DFT results

SiF4 (I-43m), at 2 GPa | r2SCAN+D3(BJ) | theoretical band gap 8.82 eV
AsCo3O8 (R-3m, No. 166), pressurized to 20 GPa | r2SCAN-L | theoretical band gap 0.00 eV
NaC9H7O7 (P-1, No. 2), [001] axis strained uniaxially by -1% | HSE06 | theoretical band gap 4.37 eV
Al2PtTi6 (P-62m, No. 189) | PBEsol | theoretical band gap 0.00 eV
C13H12N2O2 (P-1) | r2SCAN-L | theoretical band gap 2.25 eV
CoV7 (Pm-3, No. 200) | optB88-vdW | theoretical band gap 0.00 eV
Al2O5Sr2 (Immm, No. 71) | PBEsol | theoretical band gap 2.22 eV
C26H18N4Ni (Cmc21, No. 36), pressurized to 6 GPa | rVV10 (remark: doubtful: the cell isn't fully relaxed) | theoretical band gap 1.04 eV
AlCoIrMn (P4/nmm, No. 129), [001] axis strained uniaxially by +2.4% | HSE06 | theoretical band gap 0.00 eV
Cu2O2Sr (I41/amd, No. 141), under biaxial strain of +2% in the (100) plane | DD-r2SCANH | theoretical band gap 3.45 eV; vs experiment: Cu2O2Sr (I41/amd): optical gap 3.34 eV (at an unstated temperature, by spectroscopic ellipsometry, on a polycrystal)
Bi2Cl8Hg3S2 (C2/m, No. 12), under biaxial strain of +1.6% in the (100) plane | r2SCAN+D3(BJ) | theoretical band gap 3.32 eV; vs experiment: unstrained Bi2Cl8Hg3S2 (C2/m): optical gap 3.26 eV (at an unstated temperature, by optical measurement)
CaMg2N6Na2Si2Sr (C2, No. 5) | DD-r2SCANH | theoretical band gap 4.46 eV
ScFe2Ga4 (I4/mmm), at 6 GPa | PBEsol | theoretical band gap 0.00 eV
PdCu2Al3 (P4/mmm) | HSE06 | theoretical band gap 0.00 eV
C2F6Zn (P21/c, No. 14), pressurized to 2 GPa | HSE06+D3 | theoretical band gap 7.55 eV
BeGePb2Te4 (Cmmm, No. 65) | HSE06 | theoretical band gap 0.35 eV
As2O8PbTi (P-3, No. 147) | optB86b-vdW | theoretical band gap 2.51 eV
H3Sc (R-3c, No. 167), pressurized to 10 GPa | revTPSS | theoretical band gap 0.00 eV
HfPtSe6Sn (R3, No. 146), pressurized to 4 GPa | HSE06+D3 | theoretical band gap 0.87 eV
Cr3Ti2W (P4/mmm, No. 123) | BEEF-vdW | theoretical band gap 0.00 eV
Al3Ga5S3Se5 (P3m1, No. 156), [1-100] axis strained uniaxially by +1.5% | TASK | theoretical band gap 1.84 eV
C16H8Br8GaS4Se8 (C2/c) | HISS | theoretical band gap 0.00 eV
Cd5MgSeTe5 (P3m1, No. 156), cell parameters taken from MgZn5SeTe5 | PBEsol | theoretical band gap 0.94 eV
GeHf4Si2Zn (P-6m2, No. 187) | optB88-vdW | theoretical band gap 0.00 eV
AlEu2Zn7 (P-4m2, No. 115), uniaxially strained by +2% along [110], zero transverse strain | PBEsol | theoretical band gap 0.00 eV
Al3As2InP2 (P3m1, No. 156), [11-20] axis strained uniaxially by -0.5% | LDA | theoretical band gap 1.41 eV
BaWO4 (I41/amd) | LAK | theoretical band gap 4.86 eV
AgAuPd2Zn (Cmcm, No. 63) | r2SCAN+SOC | theoretical band gap 0.00 eV
In2Al4N3Sb3 (Cm) | r²SCAN | theoretical band gap 0.00 eV
chalcopyrite-type CuN2P, +1.6% biaxial (100) strain at constant perpendicular cell length | GW (G0W0 from HSE06) | theoretical band gap 3.43 eV
Al2MgO6Si (R-3, No. 148) | HSE06 | theoretical band gap 7.71 eV
GeS2 (I-42d, No. 122), [001] axis strained uniaxially by +1.5% | r²SCAN | theoretical band gap 2.95 eV; vs experiment: unstrained GeS2 (phase not stated): band gap 3.4 eV